With optB86b-vdW, we obtain for a (11-20) film of InAu2SbBi2 (about 9 Å thick (on the ordered crystal's own axes), with Sn for the outermost In) an electron work function of 4.40 eV.

Calculations on a (001)-cut slab of IrRh2 (approximately 11 Å thick, with Ni on the outermost Ir sites) with r²SCAN yield an electron work function of 4.98 eV.

With GGA-PBEsol, we obtain for a (10-10)-oriented Y3RhGa3Si2 surface [P-62m] (film thickness 17.7 Å) an electron work function of 3.20 eV.

Experimentally, Co (hcp, P63/mmc) has a work function of 5.1 eV ((0001) face, 300 K, photoemission). With DFT-LDA, we obtain for the (0001) surface of cobalt metal (Co) [P6/mmm] (film thickness 10.4 Å) an electron work function of 4.53 eV.

Calculations on a (001)-oriented TiVGe surface [P4/nmm] (film thickness 7.0 Å) with r2SCAN+SOC yield an electron work function of 3.33 eV.

Measurements on Cu3Ge (Pmmn) find a work function of 4.47 eV (epitaxial film on sapphire, average value, Kelvin probe force microscopy). Calculations on the (311) surface of Cu3Ge [Pm-3m] (4.4 Å film) with HSE yield an electron work function of 4.44 eV.

Calculations on the (001) surface of Sc4FeTe [C2/c] (7.6 Å film) with r2SCAN+rVV10 yield an electron work function of 3.16 eV.

With GGA-PBEsol, we obtain for a (110) film of V2MoPd (about 11 Å thick, with Pt for the outermost Pd) an electron work function of 4.72 eV.

With HSE, we obtain for a substitutional Sb impurity at the Ti site in a sheet of ordered Hf0.25Zr0.25Ti0.5S2 (substituted fraction x = 1/6) an electron work function of 6.08 eV.

With r²SCAN, we obtain for a (110)-oriented Nb2WCrC2 surface [P4mm] (film thickness 8.9 Å) an electron work function of 4.44 eV.

Calculations on a (11-20)-oriented NiAgCu2In2 surface [P3m1] (film thickness 4.4 Å) with HSE yield an electron work function of 4.12 eV.

Calculations on a (001)-oriented V2MoAu surface [P4/nmm] (film thickness 12.3 Å) with r²SCAN yield an electron work function of 4.87 eV.

Calculations on a (100)-oriented FrCuF3 surface [I4/mcm] (film thickness 6.6 Å) with vdW-DF2 (remark: doubtful) yield an electron work function of 6.47 eV.

With GGA-PBEsol, we obtain for a substitutional Cd impurity at the Ti site in a sheet of TiZrTaSe6 (substituted fraction x = 1/4) an electron work function of 5.11 eV.

With r2SCAN+SOC, we obtain for a (001)-oriented Au5Ag2 surface [C2/c] (film thickness 11.2 Å) an electron work function of 4.74 eV.

With GGA-PBEsol, we obtain for the (11-20) surface of palladium monotelluride (PdTe) [R3m] (film thickness 5.5 Å) an electron work function of 4.85 eV.

With r²SCAN, we obtain for a (100)-oriented CaNi2Ga2 surface [P4/nmm] (film thickness 4.1 Å) (remark: doubtful) an electron work function of 2.73 eV.

Calculations on a (0001)-oriented Ti3W4 surface [R-3m] (film thickness 19.0 Å) with BEEF-vdW yield an electron work function of 4.68 eV.

Calculations on a (110)-cut slab of SrCa2Al (around 8 Å in thickness, indices relative to the ordered structure's axes) with HSE yield an electron work function of 2.93 eV.

With HSE, we obtain for a (110)-cut slab of WRh8 (slab thickness ca. 11 Å, Miller indices {100} in the underlying cubic lattice, Pd substitution at the outermost Rh positions) an electron work function of 4.59 eV.

With MS-B86bl, we obtain for a (010)-oriented TiW3 surface [Immm] (film thickness 6.6 Å) an electron work function of 4.68 eV.

With GGA-PBEsol, we obtain for a two-dimensional structure of TaNi2Te3 an electron work function of 4.55 eV.

With AM05, we obtain for a (10-10)-oriented delafossite silver aluminium oxide surface [R-3m] (film thickness 6.7 Å) an electron work function of 5.20 eV.

With GGA-PBEsol, we obtain for a (010)-oriented LaCrS3 surface [Pnma] (film thickness 5.7 Å) an electron work function of 4.71 eV.